Computed values

orthorhombic Ge2SSe [#31], (010)-plane biaxial strain: -1.5% by GLLB-SC → hole mass (harmonic mean over directions) 0.269 m_e
orthorhombic InS, (001)-plane biaxial strain: -0.75% by GGA-PBEsol → lattice constant a 4.324 Å, lattice constant b 10.62 Å, lattice constant c 3.968 Å, density 5.352 g/cm³, mean distance to the nearest neighbour 2.508 Å, shortest distance from In to its first shell of neighbours 2.508 Å [experimental value: InS (Pnnm): a = 4.443, b = 10.642, c = 3.94 Å (diffraction, on the paper's own axes); unstrained InS (Pnnm): density 5.18 g/cm³]
orthorhombic Ni2Pt3Ge2Si3 [#65], P = 8 GPa by DFT-LDA → volume 13.5 Å³ per atom
tetragonal TaScBa2O6 [#123], ε_[100] = +1%, uniaxial by rSCAN → volume 14.1 Å³ per atom
rhombohedral LiNaClBr [#160], ε_[0001] = -2.25%, uniaxial by GGA-PBE → lowest optical phonon at the zone centre (negative if imaginary) 83.14 cm⁻¹, mean electronic relative permittivity 2.912, long-wavelength refractive index (mean over directions) 1.706, birefringence (extraordinary less ordinary index) -0.015
ScPdSn [F-43m], on the lattice of ThPdSn by MACE-MPA-0 (machine-learned potential) (remark: without LO-TO splitting) → top optical phonon 139 cm⁻¹
tetragonal NbSrO3 [#127], ε_[001] = -0.8%, uniaxial by PET-OMat-S (machine-learned potential) → volume 13.5 Å³ per atom [experimental value: unstrained NbSrO3 (Pnma): volume 13.07 Å³/atom (diffraction)]
orthorhombic Hf4CN2 [#67], P = 2.5 GPa by r²SCAN → longest distance from Hf to its first shell of neighbours 2.277 Å, change in volume -1.046 %
cubic HfO2 [Fm-3m] by GGA-PBEsol → mean electron mass 0.80 electron masses
AlNbTe2 [P-3m1] by MACE-MPA-0 (machine-learned potential) → elastic constant C44 24.13 GPa, Poisson's ratio (Hill average) 0.181, longitudinal speed of sound in a polycrystal 3.175 km/s, transverse speed of sound in a polycrystal 1.982 km/s, elastic Debye temperature 224.6 K
GeBi2Te4, sheet, +2% biaxial strain in its plane by HSE → calculated band gap 0.54 eV
ZrW2 [Fd-3m] by SCAN → calculated band gap 0.00 eV [experimental value: band gap 0 eV (a metal, no gap)]
ScGaO3 [R3c], at 5 GPa by GGA-PBE → change in volume -2.759 %
tetragonal SnCsClI2 [#123], P = 4 GPa by GGA-PBE → volume 37.9 Å³ per atom
cubic Sn4Cr3PbO12 [#204] by PBE+U → net moment 0.20 μB per atom
2H-SnS2, (0001)-plane biaxial strain: +0.8% by PET-OMAD-S+D3(BJ) (machine-learned potential) → energy relative to the unstrained cell 1.183 meV/atom, mean in-plane stress, positive in tension 1.113 GPa
orthorhombic GaIn3Se4 [#65], ε_[001] = -1.5%, uniaxial by MACE-MPA-0 (machine-learned potential) → volume 25.3 Å³ per atom
AlSe, sheet by DFT-LDA → ionization potential 5.31 eV
half-Heusler SnNiTi, (001)-plane biaxial strain: +2.25% by SCAN → lowest optical phonon at the zone centre (negative if imaginary) 207.6 cm⁻¹
CuGaSeTe [Cc], +2% biaxial strain in the (100) plane, other dimensions held by PET-OMAD-S (machine-learned potential) → energy relative to the unstrained cell 8.149 meV/atom, mean in-plane stress, positive in tension 2.582 GPa
orthorhombic Mn2MgSe3 [#63] by DFT-LDA → largest spin moment on one atom 4.030 μB
La2O3 [P6/mmm], started as P-62m by r2SCANh+D4 → calculated band gap 2.68 eV [experimental value: La2O3 (P-3m1): band gap 6.0 eV (approximate)]
Ba4GaTaO8 [C2/m] by GGA-PBE → volume 16.3 Å³ per atom
tetragonal ZrHf3O8 [#121], ε_[001] = -2%, uniaxial by GGA-PBEsol → volume 10.7 Å³ per atom